{"formula": "AgK2PBr6", "sg": "Fm-3m, #225", "xc": "HSE06", "computed Eg^dir [eV]": 2.28}
{"formula": "ZnMgGeTe3", "sg": "R3m, #160", "xc": "HSE06", "computed Eg^dir [eV]": 2.25}
{"formula": "AgI2Cl", "sg": "Cmc2_1, #36", "xc": "HSE06", "computed Eg^dir [eV]": 1.74}
{"formula": "CdSe2O5", "sg": "C2/c, #15", "xc": "r2SCAN", "computed Eg^dir [eV]": 3.74}
{"formula": "TcSr2LiH6", "sg": "Fm-3m, #225", "xc": "HSE06", "computed Eg^dir [eV]": 3.02}
{"formula": "bismuth sulfoiodide (BiSI)", "sg": "Pnma, #62", "xc": "HSE06+D3", "computed Eg^dir [eV]": 2.45, "ρ_calc [g cm⁻³]": 7.11, "energy relative to competing phases [meV per atom]": -30, "expt.": "smallest direct gap = 1.63 eV (room-temperature photoluminescence peak), density = 6.75 g/cm³ (paraelectric phase I, X-ray density)"}
{"formula": "H6Si5O2F4", "sg": "P1", "xc": "HSE06", "computed Eg^dir [eV]": 5.10}
{"formula": "CsNbWO6", "sg": "Cc", "xc": "HSE06", "computed Eg^dir [eV]": 4.74, "ρ_calc [g cm⁻³]": 5.95}
{"formula": "zirconium dichloride (ZrCl2)", "sg": "C2/m, #12", "xc": "HSE06", "computed Eg^dir [eV]": 1.02}
{"formula": "LiNa2SbSe3", "sg": "P2_13, #198", "xc": "HSE06", "computed Eg^dir [eV]": 2.73}
{"formula": "CuRbO", "sg": "Cmcm, #63", "xc": "HSE06", "computed Eg^dir [eV]": 2.30}
{"formula": "BiBaK", "sg": "P-62m, #189", "xc": "HSE06", "computed Eg^dir [eV]": 0.78}
{"formula": "ordered Rb1.5K0.5PdO2", "sg": "C2, #5", "xc": "HSE06", "computed Eg^dir [eV]": 3.24}
{"formula": "Zn2H3BF4", "sg": "Cm, #8", "xc": "HSE06+D3", "computed Eg^dir [eV]": 6.03, "ρ_calc [g cm⁻³]": 3.10, "energy relative to competing phases [meV per atom]": 54}
{"formula": "paraelectric antimony sulfoiodide", "xc": "HSE06", "computed Eg^dir [eV]": 2.31, "expt.": "smallest direct gap = 1.88 eV (paraelectric, along c, 298 K, E parallel to c, absorption edge)"}
{"formula": "GaAgGeSe4", "sg": "I-4, #82", "xc": "r²SCAN+rVV10", "computed Eg^dir [eV]": 1.66, "expt.": "Ag0.5Ga0.5Ge0.5Se2 (alloy, I-42d): band gap = 1.85 eV (optical absorption)"}
{"formula": "half-Heusler LiMgBi", "sg": "F-43m", "xc": "HSE06", "computed Eg^dir [eV]": 0.74, "expt.": "band gap = 0.4 eV (antifluorite type)"}
{"formula": "CdBr2·H2O", "sg": "Pnma", "xc": "HSE06", "computed Eg^dir [eV]": 4.15, "computed electronic band gap Eg with SOC included [eV]": 3.95}
{"formula": "K2CaZn2Te4", "sg": "C2/m", "xc": "r²SCANh", "computed Eg^dir [eV]": 2.20, "ρ_calc [g cm⁻³]": 4.27}
{"formula": "CdAgI3", "sg": "Cc, #9", "xc": "HSE06", "computed Eg^dir [eV]": 2.92, "ρ_calc [g cm⁻³]": 4.83}
{"formula": "Nb2CsHO5", "sg": "P2, #3", "xc": "HSE06", "computed Eg^dir [eV]": 2.86}
{"formula": "plumboselite (Pb3O5Se)", "sg": "Cmc2_1, #36", "xc": "HSE06", "computed Eg^dir [eV]": 3.58}
{"formula": "RbCaN6Br", "sg": "Cmmm, #65", "xc": "HSE06", "computed Eg^dir [eV]": 5.06}
{"formula": "NbKSe2", "sg": "P6_3/mmc, #194", "xc": "HSE06", "computed Eg^dir [eV]": 1.43, "ρ_calc [g cm⁻³]": 5.33, "energy relative to competing phases [meV per atom]": 25}
{"formula": "Sn2KBr5", "sg": "I4/mcm, #140", "xc": "HSE06", "computed Eg^dir [eV]": 3.28}
{"formula": "ordered K2Se0.5S0.5", "sg": "P4/mmm, #123", "xc": "HSE06", "computed Eg^dir [eV]": 3.10}
{"formula": "Pt2CuS4", "sg": "P2/m, #10", "xc": "r2SCAN", "computed Eg^dir [eV]": 0.71}
{"formula": "KCu2NbS4", "sg": "Ama2", "xc": "HSE06", "computed Eg^dir [eV]": 2.73}
{"formula": "stannite GaZn2CuSe4", "xc": "HSE06", "computed Eg^dir [eV]": 1.76, "ρ_calc [g cm⁻³]": 5.31}
{"formula": "K2NO2Cl", "sg": "Pmc2_1, #26", "xc": "HSE06+D3", "computed Eg^dir [eV]": 4.55, "ρ_calc [g cm⁻³]": 2.34, "energy relative to competing phases [meV per atom]": 55}
{"formula": "yttrium oxytelluride (Y2O2Te)", "sg": "I4/mmm, #139", "xc": "r2SCAN", "computed Eg^dir [eV]": 2.77}
{"formula": "ZrPdCl6", "sg": "C2/m, #12", "xc": "HSE06", "computed Eg^dir [eV]": 2.65}